* 4H-ZnSe, starting from P63mc structure 2: TASK calculated energy band gap 2.91 eV [experimental value: ZnSe (F-43m): band gap = 2.69 eV]
* In9Al3O2 (space group P-3m1): HSE calculated energy band gap 0.00 eV
* TaAu6Ni2 (space group C2/m): r²SCAN calculated energy band gap 0.00 eV
* SbAlO3 (space group Cm), on the lattice of SbGaO3: DSH calculated energy band gap 4.80 eV
* ordered Sc2Cd0.5Zn0.5Cu (space group R-3m), -0.75% biaxial strain parallel to (0001): HSE calculated energy band gap 0.00 eV
* beta-InSe, under uniaxial strain of -1% in the [0001] direction: evGW@r2SCAN calculated energy band gap 1.43 eV [experimental value: unstrained InSe (P63/mmc): band gap = 1.34 eV (single crystal, 17 K, optical absorption edge)]
* Mg2PbZnTe4 (space group Pm), +1% uniaxial strain along [100]: GW (G₀W₀@PBEsol) calculated energy band gap 1.18 eV
* HgN4H8Cl2 (space group C2/m): r²SCAN calculated energy band gap 3.38 eV
* Cr8Co6PdPt (space group P2/m), on the lattice of Ti8Co6PdPt: GGA-PBEsol calculated energy band gap 0.00 eV
* CrRhF6 (space group P-31c): GGA-PBEsol calculated energy band gap 0.74 eV
* SrMnSn3 (space group Pm-3m): HSE (remark: not the ground state) calculated energy band gap 0.00 eV
* V4N (space group Pm-3m), with the lattice vectors of Mn4N: LDA calculated energy band gap 0.00 eV